DFT results

With DFT (r2SCAN), we obtain for Mg4La3Sr (P4/mmm, #123) a length of lattice vector a of 5.715 angstrom, a c of 8.029 angstrom, a D_calc of 3.810 g cm⁻³ and a mean NN distance of 3.473 angstrom. Calculations on Bi9Cd4Sr9 (Pbam, #55) (+1% biaxial strain in the (010) plane) with DFT (r2SCAN) yield a length of lattice vector a of 13.49 angstrom, a unit cell dimension b of 23.40 angstrom, a c of 4.961 angstrom, a D_calc of 6.614 g cm⁻³, a mean NN distance of 3.168 angstrom and a smallest first-neighbour distance of cadmium of 2.929 angstrom. Measurements on unstrained Bi9Cd4Sr9 (Ca9Mn4Bi9 type, Pbam) find a density of 6.8 g/cm³ (X-ray diffraction). With DFT-PBEsol, we obtain for Pt3Co (I4/mmm, #139) a length of lattice vector a of 3.821 angstrom, a c of 7.696 angstrom, a D_calc of 19.04 g cm⁻³ and a mean NN distance of 2.702 angstrom. Calculations on GeH3BCl5PSi (P21/m) (at 1 GPa) with r2SCAN+D3(BJ) yield a length of lattice vector a of 7.943 angstrom, a unit cell dimension b of 6.605 angstrom, a c of 9.888 angstrom, a D_calc of 2.082 g cm⁻³, a mean NN distance of 1.772 angstrom and a d_avg (P site to first-shell neighbours) of 1.827 angstrom. With hybrid DFT (HSE06), we obtain for CdCsCl2Br (P4/mmm, #123) a length of lattice vector a of 5.299 angstrom, a c of 5.559 angstrom, a D_calc of 4.214 g cm⁻³ and a mean NN distance of 2.895 angstrom. With DFT (r2SCAN), we obtain for Bi2Pb7 (P-31m, #162) (remark: doubtful: the k-mesh, or the interpolation on it, may be too coarse) a length of lattice vector a of 6.207 angstrom, a c of 8.470 angstrom, a mean NN distance of 3.477 angstrom, a smallest first-neighbour distance of lead of 3.476 angstrom and a longest Pb bond length in the first coordination shell of 3.585 angstrom. With DFT-PBEsol, we obtain for Ti2NbCo3 (Amm2) a length of lattice vector a of 4.244 angstrom, a unit cell dimension b of 2.693 angstrom, a c of 13.91 angstrom, a D_calc of 7.636 g cm⁻³ and a mean NN distance of 2.481 angstrom. Calculations on Pt6AlIn (I4/mmm) with DFT (r2SCAN) yield a length of lattice vector a of 5.590 angstrom, a c of 7.918 angstrom, a D_calc of 17.62 g cm⁻³ and a mean NN distance of 2.795 angstrom. Calculations on TiVGe2 (Pmm2) (-3% biaxial strain in the (100) plane) with DFT (r2SCAN) yield a length of lattice vector a of 3.100 angstrom, a unit cell dimension b of 3.978 angstrom, a c of 4.892 angstrom, a D_calc of 6.717 g cm⁻³, a mean NN distance of 2.614 angstrom and a smallest first-neighbour distance of vanadium of 2.604 angstrom. With DFT (r2SCAN), we obtain for rhombohedral Bi (R-3m) a length of lattice vector a of 4.535 angstrom, a c of 12.36 angstrom, a D_calc of 9.458 g cm⁻³, a mean NN distance of 3.073 angstrom, a smallest first-neighbour distance of bismuth of 3.073 angstrom and a longest Bi bond length in the first coordination shell of 3.628 angstrom. When it is measured, a = 4.546 Å (rhombohedral) and the density is 9.75 g/cm³ (arsenic structure). Calculations on D019 WCo3 (P63/mmc) with DFT-PBEsol yield a length of lattice vector a of 5.046 angstrom, a c of 4.045 angstrom, a D_calc of 13.43 g cm⁻³, a mean NN distance of 2.466 angstrom, a smallest first-neighbour distance of cobalt of 2.449 angstrom and a longest Co bond length in the first coordination shell of 2.597 angstrom. In experiments on it, a = 5.13 Å (hP8). With DFT (r2SCAN), we obtain for TiSn2O4 (P4_2/mbc, #135) (-1.5% uniaxial strain along [110]) a length of lattice vector a of 8.492 angstrom, a c of 5.948 angstrom, a D_calc of 5.409 g cm⁻³, a mean NN distance of 2.011 angstrom, a smallest first-neighbour distance of titanium of 1.961 angstrom and a longest Ti bond length in the first coordination shell of 1.989 angstrom. Experimentally, unstrained TiSn2O4 (P42/mbc) has a = 8.492, c = 5.923 Å (X-ray diffraction).